Simulation summary

Within M08-SO, neutral As on the P site (As_P) (site 3 of 5) in In6P5As (Pm, #6) (periodic cell with 24 atoms) is found to have a calculated maximum bandgap in the neighbourhood of the Fermi energy of 2.529 eV and a calculated E_LUMO − E_HOMO of 2.529 eV.

Within HSE06, a Br atom occupying an At lattice site (Br_At) in FrAt (Pm-3m, #221) (substituted fraction x = 1/16) is found to have a calculated maximum bandgap in the neighbourhood of the Fermi energy of 3.450 eV and a calculated E_LUMO − E_HOMO of 3.450 eV.

TiO2-II was studied in evGW0@r2SCAN, where its calculated maximum bandgap in the neighbourhood of the Fermi energy equals 4.412 eV and its calculated E_LUMO − E_HOMO equals 4.412 eV. When TiO2 (Pbcn) is measured, the band gap is 3.18 eV (powder, nanostructure, valence-loss EELS and UV-VIS diffuse reflectance).

A neutral Rb interstitial (Rb_i) in ordered Cs0.75Rb0.25Br (I4/mmm, #139) (periodic cell with 32 atoms) was studied in PBEsol, where its calculated maximum bandgap in the neighbourhood of the Fermi energy equals 4.090 eV and its calculated E_LUMO − E_HOMO equals 0.000 eV.

Within sX-LDA, a W atom occupying a Ta lattice site (W_Ta) in LiCu2TaSe4 (P-42m, #111) (substituted fraction x = 1/4) is found to have a calculated maximum bandgap in the neighbourhood of the Fermi energy of 0.928 eV, a calculated E_LUMO − E_HOMO of 0.632 eV, a net μ_spin per cell of 1 μ_B and a highest spin moment of any atom of 0.812 μ_B.

LaTaN2O (Pbcm) was studied in HSE06, where its calculated maximum bandgap in the neighbourhood of the Fermi energy equals 2.272 eV and its calculated E_LUMO − E_HOMO equals 2.272 eV. Experimentally, LaTaN2O (monoclinic perovskite, C2/m) has a band gap of 1.95 eV (powder, UV-vis diffuse reflectance).

A Hf atom occupying an In lattice site (Hf_In) in InS (Pnnm, #58) (substituted fraction x = 1/16) was studied in r2SCAN, where its calculated maximum bandgap in the neighbourhood of the Fermi energy equals 0.682 eV and its calculated E_LUMO − E_HOMO equals 0.000 eV. Measurements on undoped InS (β, orthorhombic, Pnnm) find a band gap of 2.07 eV (indirect).

famatinite-type In0.25Ga0.75N was studied in HSE06, where its calculated maximum bandgap in the neighbourhood of the Fermi energy equals 2.171 eV and its calculated E_LUMO − E_HOMO equals 2.171 eV. Experiment gives In0.25Ga0.75N (alloy, P63mc) a band gap of 2.55 eV (film, 105 nm, 295 K, optical transmission).

FeVO4 (Pnc2, #30) was studied in HISS (remark: not the ground state), where its calculated maximum bandgap in the neighbourhood of the Fermi energy equals 3.048 eV, its calculated E_LUMO − E_HOMO equals 3.048 eV and its highest spin moment of any atom equals 4.227 μ_B. As measured, FeVO4 (P-1) has an ordered moment of 4.51 μB (for Fe, the largest of three sites, along the ellipse's major axis, at 2 K, by neutron diffraction). As measured, FeVO4 (phase I, P-1) has a band gap of 2.1 eV.

A F atom occupying an O lattice site (F_O) (site 1 of 3) in CaSeO4 (Cmce, #64) (substituted fraction x = 1/16) was studied in HSE06, where its calculated maximum bandgap in the neighbourhood of the Fermi energy equals 3.334 eV, its calculated E_LUMO − E_HOMO equals 2.207 eV, its net μ_spin per cell equals 1 μ_B and its highest spin moment of any atom equals 0.191 μ_B.

A Hf atom occupying an Y lattice site (Hf_Y) in La2Y2Lu2O9 (P-3m1, #164) (substituted fraction x = 1/6) was studied in HSE06 (remark: doubtful: two programs disagree under PBEsol), where its calculated maximum bandgap in the neighbourhood of the Fermi energy equals 3.704 eV and its net μ_spin per cell equals 1 μ_B.

Within MGGAC, a neutral As-site vacancy (V_As) (site 3 of 3) in ordered Ga0.2Al0.8P0.4As0.6 (R3m, #160) (periodic cell with 70 atoms) (remark: doubtful: the moment doesn't fit the electron count, so bands are partly filled on this k-mesh) is found to have a calculated maximum bandgap in the neighbourhood of the Fermi energy of 1.627 eV and a calculated E_LUMO − E_HOMO of 0.000 eV.

HMnOCl (Cmc21, #36) was studied in HSE06, where its calculated maximum bandgap in the neighbourhood of the Fermi energy equals 4.417 eV, its calculated E_LUMO − E_HOMO equals 4.417 eV and its highest spin moment of any atom equals 4.444 μ_B.

An Au atom occupying a Co lattice site (Au_Co) in CoOsF6 (R-3, #148) (substituted fraction x = 1/4) was studied in PBEsol+U (remark: doubtful), where its calculated maximum bandgap in the neighbourhood of the Fermi energy equals 0.206 eV.

A Nb atom occupying a Ti lattice site (Nb_Ti) in Zr2TiGeO8 (C222, #21) (substituted fraction x = 1/4) was studied in PBEsol, where its calculated maximum bandgap in the neighbourhood of the Fermi energy equals 2.963 eV and its calculated E_LUMO − E_HOMO equals 0.000 eV.

Within mBEEF, a Br atom occupying an O lattice site (Br_O) (site 1 of 4) in beta-Ba2TiO4 (substituted fraction x = 1/16) is found to have a calculated maximum bandgap in the neighbourhood of the Fermi energy of 3.114 eV and a calculated E_LUMO − E_HOMO of 1.368 eV.